Computed values

B1 MgSe, -3% uniaxial deformation along [111], cell otherwise fixed by GLLB-SC → computed band gap 3.66 eV [expt.: unstrained MgSe (zinc blende, F-43m): band gap = 4.05 eV (300 K)]
BaRh₂Sn in No. 166, ε_[0001] = -1.5%, uniaxial by HSE12s → computed band gap 0.00 eV
Ba₃Lu₄O₉ in No. 146, ε_[1-100] = -0.75%, uniaxial by DD-r²SCANH → computed band gap 6.07 eV [expt.: unstrained Ba3Lu4O9 (R3): band gap = 5.64 eV (powder, diffuse reflectance)]
W₂GaC in No. 194, at 4.5 GPa by HSE12 → computed band gap 0.00 eV
ordered CsNa₀.₇₅Li₀.₂₅Se in No. 121 by DFT-HSE06 → computed band gap 3.11 eV
PbSn₄SeTe₄ in No. 107, +3% equibiaxial strain in (100), other strain components zero by DFT-r2SCAN → computed band gap 0.29 eV
ordered Sn₀.₅Si₀.₅O₂ in No. 65, -4.5% (001) biaxial strain by QSGW → computed band gap 6.50 eV
BaPdO₃ in No. 194 by GW (G0W0 from r²SCAN) → computed band gap 3.04 eV